Calculated properties

rVV10+U gives ordered PbZr0.5Ti0.5O3 in Pmm2 a V/N of 14.2 Å³ per atom.

DFT-PBEsol predicts that ordered Sc0.5Al0.5N in C2/m (+3% biaxial strain in the (001) plane, other dimensions held) has a lowest q = 0 optical phonon frequency ν_opt (minus sign if imaginary) of 97.64 cm^-1, a direction-averaged optical dielectric constant of 8.248 and an orientationally averaged refractive index in the long-wavelength limit of 2.872.

DFT-PBEsol gives CdIn2Se4 in I-42m (-1.2% biaxial strain in the (001) plane) a strain-induced change in total energy of 1.485 meV atom⁻¹ and a mean in-plane stress σ∥ (positive = tensile) of -0.680 GPa.

DFT-PBEsol predicts that ordered MgS0.875Se0.125 in P3m1 has a computed Eg^dir of 2.659 eV.

DFT-PBE predicts that WBa3O6 in Fm-3m has a formation enthalpy of -2.57 eV/atom.

DFT-PBE gives Fe2AgLiO4 in P2/m a mean bond length between the Fe site and its 6 nearest neighbours of 2.061 Å.

DFT-r2SCAN gives ScAl2GaO6 in R3 (+1.12% shear strain between [1-100] and [0001]) a strain-induced change in total energy of 0.403 meV atom⁻¹ and a shearing stress of 1.169 GPa.

DFT-r2SCAN gives Ru2NbMo in I4/mmm (+1.8% shear strain between [001] and [110]) a computed E_gap of 0.00 eV.

PBE+D3(BJ) gives Re4S5SeTe2 in P3m1 (at 2 GPa) a V/N of 18.0 Å³ per atom.

DFT-PBEsol predicts that rock-salt SiC (+3.6% uniaxial strain along [111]) has a V/N of 8.6 Å³ per atom. In experiments on unstrained SiC (R3m), the volume is 10.35 Å³/atom (diffraction).

MS2 predicts that Ti2WSi2Ge4 in C2 (+2.4% uniaxial strain along [010]) has a density of states within about 0.2 eV of the Fermi energy of 0.302 states/eV per atom.

DFT-r2SCAN predicts that Na2CoSnO4 in C2/m (+1% biaxial strain in the (001) plane) has a highest spin moment of any atom of 2.575 μ_B, a strain-induced change in total energy of 1.492 meV atom⁻¹ and a mean in-plane stress σ∥ (positive = tensile) of 2.099 GPa.

PET-MAD-S 1.6 (machine-learned potential) predicts that SrBi3 in Pm-3m (on the lattice of CaBi3) has a G_Hill of 11.85 GPa, a polycrystalline Young's modulus (Hill) of 33.22 GPa, a stiffness matrix element C11 of 62.88 GPa, a stiffness matrix element C12 of 52.74 GPa, a stiffness matrix element C44 of 20.69 GPa and a Poisson's ratio νH in the Hill approximation of 0.401.

DFT-PBEsol predicts that PdPtSi2 in P21/m has a formation enthalpy of -0.69 eV/atom.

GW (G0W0 from PBEsol) predicts that AlGaBN3 in P3m1 (at 8 GPa) has a computed Eg^dir of 4.874 eV.

DFT-PBE gives SnSi9 in I-4m2 an electron effective mass of 0.30 mₑ.

revPBE+D3(BJ) predicts that a two-dimensional (2D) nanosheet of CaH2O2 (+1.5% biaxial strain in its plane) has an ionization energy of 4.87 eV.

DFT (LDA) predicts that MnS2 in Pa-3 has a net magnetic moment μ of 0.33 μB per atom.

GFN1-xTB (tight binding) gives ordered Si0.5Sn0.5 in P63mc a V/N of 27.5 Å³ per atom.

r2SCAN+D3(BJ) predicts that CaCu5-type SrCu5 in P6/mmm (+4.5% biaxial strain in the (0001) plane) has a computed E_gap of 0.00 eV.

optB88-vdW gives Pt3Ti2Se10 in P-3m1 (-1.2% biaxial strain in the (0001) plane) a density of states within about 0.4 eV of the Fermi energy of 0.290 states/eV per atom.

DFT (LDA) gives orthorhombic perovskite TiBaO3 (+4.5% uniaxial strain along [100]) an electron effective mass of 0.90 mₑ. Experimentally, unstrained TiBaO3 (phase not stated) has an electron mass of 10 m_e (smallest effective mass, slightly oxygen-deficient).

DFT-PBE gives GeCO4 in Cc a theoretical density of 3.232 g cm⁻³, a mean NN distance of 1.515 Å, a cell length a of 10.23 Å, a lattice parameter b of 7.620 Å, a unit cell dimension c of 4.244 Å and a conventional unit cell angle β of 112.6 °.

DFT-PBEsol predicts that SnZn2Hg in F-43m has a cell length a of 6.863 Å, a theoretical density of 9.246 g cm⁻³ and a mean NN distance of 2.972 Å.